First-principles data

ordered AgBr0.75I0.25 (No. 121), neutral iodine vacancy, cell size N_atoms = 32 | r²SCAN (remark: doubtful: the cell, or its vacuum, may be too small for this result) | avg. 1NN radial relaxation around the defect (+ outward, − inward): 1.264 Å | maximum host-atom displacement: 1.335 Å
Sn2Pd3Mg2 (No. 160), cadmium at the palladium position (site 2 of 3), 1 in every 12 substituted | SCAN (remark: doubtful: it includes the strain energy of another functional's geometry) | substitution energy: 1.95 eV
(11-20)-oriented Al3B2As5 surface (No. 160), 5.6 Å slab | r²SCAN | electron affinity χ: 4.27 eV
SnCl2 (C2/m), sheet, 1 layer | r²SCAN (remark: doubtful: the cells may differ in a second way, such as a distortion that only some of them made, so their differences needn't come from the stated change) | ionization potential (IP): 6.50 eV [experiment: SnCl2 (Pnma): ionisation energy 6.6 eV (film, UPS)]
(110)-oriented RhAgRb2Cl6 surface (No. 225), 7.0 Å slab | vdW-DF (remark: doubtful: it includes the strain energy of another functional's geometry) | surface energy γ: 0.37 J/m^2
Te4O9 (No. 148), iron at the tellurium position (6-fold site), 1 in every 8 substituted | LDA+U (remark: doubtful: the moment doesn't fit the electron count, so bands are partly filled on this k-mesh) | total magnetic moment per cell: 2.542 μ_B | largest single-site spin moment (m_max): 3.032 μ_B
Ga4YLaCa2Si2Ge2 (No. 12) | HISS | calculated E_g: 0.00 eV
AlMoNbC (No. 186) | HSE06 | electronic DOS in a window of about ±0.4 eV centered on the Fermi energy: 0.358 states/eV per atom
TiMoSe4 (Cm) | vdW-DF3-opt2 (remark: doubtful: it includes the strain energy of another functional's geometry) | E_form: -0.80 eV per atom
Hf3MnIr2 (P4/mmm), (110) surface, 9.2 Å film | r²SCAN+rVV10 | magnetic moment per atom: 0.29 μB/atom
(100)-oriented NiSr2O3Cl surface (No. 129), 3.8 Å slab | r²SCAN+rVV10 (remark: doubtful: it includes the strain energy of another functional's geometry) | surface energy γ: 0.96 J/m^2
Cu2FeAlO4 (P-3m1) | rigid-ion Morse (force field) | lowest zone-centre optic mode frequency (negative when imaginary): -76.26 1/cm
Ga2Hf5Sb (No. 69), neutral hafnium interstitial, cell size N_atoms = 32 | r²SCAN | maximum host-atom displacement: 1.400 Å
CuPtZr4 (No. 123) | r²SCAN | unit-cell edge length a: 3.309 Å | lattice constant c: 10.81 Å
(001)-oriented ZnNaKSe2 surface (No. 15), 8.1 Å slab | HSE12s | ionization potential (IP): 5.23 eV
(110)-oriented BiSrF5 surface (No. 15), 8.4 Å slab | GGA-PBEsol | electron affinity χ: 2.04 eV